Computed values

Cu2O (space group Pn-3m)
functional: PBEsol
volume per atom: 13 Å³ per atom
measured: volume 12.96 Å³/atom (diffraction)

SnMnN2 (space group C2/m), +2.4% equibiaxial strain in (010)
functional: MACE-MPA-0 (machine-learned potential)
volume per atom: 12 Å³ per atom

hexagonal GaN, [1-100] axis strained uniaxially by -1%
functional: Stillinger-Weber (force field)
volume per atom: 11 Å³ per atom
measured: unstrained GaN (P63mc): volume 11.52 Å³/atom (diffraction)

Ti3GeO8 (space group Pm)
functional: PET-OMAD-S (machine-learned potential)
volume per atom: 16 Å³ per atom

wurtzite CdSe (space group P63mc), started as wurtzite
functional: SCAN
volume per atom: 29 Å³ per atom
measured: volume 28.05 Å³/atom (diffraction)

Ag2KPS4 (space group I-42m)
functional: PBE
volume per atom: 23 Å³ per atom
measured: volume 22.56 Å³/atom (diffraction)

Zn4SSeTe2 (space group Pm), 1.5 GPa
functional: MACE-MPA-0 (machine-learned potential)
volume per atom: 25 Å³ per atom

SiO2 (space group Cmcm)
functional: non-SCC DFTB (tight binding)
volume per atom: 18 Å³ per atom
measured: SiO2 (P3121): volume 12.62 Å³/atom (diffraction)